Crystal  Symmetry  System  lab value  Theory  Theoretical E_gap [eV]
beta-silicon nitride  #176  shear strain of +4.5% between the [11-20] and [1-100] directions  unstrained Si3N4 (amorphous): band gap 5.0 eV (approximate value)  GFN1-xTB (tight binding)  4.82
HfPtS4  #10  -  -  DFT-HSE06  1.47
PbSi7C8  R3m  -0.5% biaxial strain in the (0001) plane  -  DFT (LDA)  0.00
indium monosulfide  #58  shear strain of +4.5% between the [100] and [001] directions  unstrained InS (Pnnm): band gap 1.9 eV (single crystal, 300 K, optical measurements)  MS2  1.69